compound, space group, method, volume [Å³/atom], measured
Cu1 S6 Ta3, P6₃/mcm, r2SCAN+rVV10, 18, -
CsSiON, Pca21, r2SCAN, 18, -
La2MoO6, P21/c, r2SCAN, 13, La2MoO6 (I-42m): volume = 14.85 Å³/atom (diffraction)
Ag1 Cl3 H1, Pnma, r2SCAN, 22, -
Rb4N5(N3)Br2, Amm2, r2SCAN+rVV10, 22, -
As1 Sb1 Y2, P6₃/mmc, r2SCAN+rVV10, 27, -
Na1 O4 Pr1 Sn1, Pmc2₁, r2SCAN, 14, -
α-hafnium nitride iodide, -, r2SCAN+rVV10, 24, -
Be3 Cu2 Te4, P4̄3m, r2SCAN, 22, -
Mn2O2(SeO3), P21/m, r2SCAN+U+rVV10, 12, -
Y3Au7In2, P-3m1, r2SCAN, 21, -
Cs2KScBr6, Fm-3m, r2SCAN+rVV10, 37, -
Tl2Be3S4, Ibam, r2SCAN+rVV10, 19, -
Pb1 S2 Sn1, P2₁/m, r2SCAN, 26, -
Bi1 Cl5 Cs2, Cmcm, r2SCAN+rVV10, 37, -
Zn(OH)2·3H2O, Cc, r2SCAN+rVV10, 7, -